First-principles data

GaAlPSb (space group Pmm2); r2SCAN+rVV10; Hill shear modulus 41.04 GPa; E_Hill 103.0 GPa; Poisson's ratio (Voigt–Reuss–Hill average) 0.255; empirical Vickers hardness estimate 6.197 GPa; polycrystalline longitudinal elastic wave velocity v_l 5.410 km/s
rhombohedral Br3 Cl3 K2 Te1 (space group No. 160); r2SCAN+rVV10 (remark: doubtful); effective mass of electrons 0.44 mₑ
MgTiO3 (space group R-3), on the lattice of MgSnO3; DFT (PBEsol) (remark: without LO-TO splitting); maximum zone-center phonon frequency (no LO-TO splitting) 634 cm^-1 [expt.: unstrained MgTiO3 (R-3): highest zone-centre phonon 714 cm⁻¹ (powder, 293 K, Raman spectroscopy)]
tetragonal ordered Mg0.5Zn0.5O (space group No. 141), +1% axial strain along [100] at fixed cross-section; rigid-ion Morse (force field); energy difference ΔE with respect to the unstrained lattice 0.843 meV per atom; stress along the uniaxial loading direction (positive for tension) 2.835 GPa